Computed values

At the DFT (r2SCAN) level, B19 IrMo (space group No. 51) shows a volume of 14.8 Å³/atom. When IrMo (Pmma) is measured, the volume is 14.64 Å³/atom (diffraction).

According to DFT-PBEsol, Cu6GaSn (space group P-6m2) has a volume of 13.0 Å³/atom.

According to PET-OMat-S (machine-learned potential), Hf5N6Y (space group No. 12) has a volume of 12.0 Å³/atom.

At the DFT-PBEsol level, As4CdSn2Zn (space group No. 82) shows a volume of 26.5 Å³/atom.

At the DFT (r2SCAN) level, AsN3Zr4 (space group No. 221) shows a volume of 14.3 Å³/atom.

According to DFT-PBEsol, Au8Sb (space group No. 139) has a volume of 17.8 Å³/atom.

According to DFT (r2SCAN), Pd4NiPt4 (space group I4/mmm) (remark: doubtful) has a volume of 14.7 Å³/atom.

According to MEAM (force field), Co5Cu (space group No. 187) has a volume of 11.2 Å³/atom.

According to BEEF-vdW, In4Au8BiSb3 (space group Fmm2) has a volume of 25.1 Å³/atom.

According to rVV10, PtSe3Ta2Te3 (space group No. 8) has a volume of 25.7 Å³/atom.

At the hybrid DFT (HSE06) level, AgPd10Zn (space group No. 12) shows a volume of 15.0 Å³/atom.

According to DFT-PBEsol, Cl3Cr2F2I3Tl4 (space group No. 5) has a volume of 27.0 Å³/atom.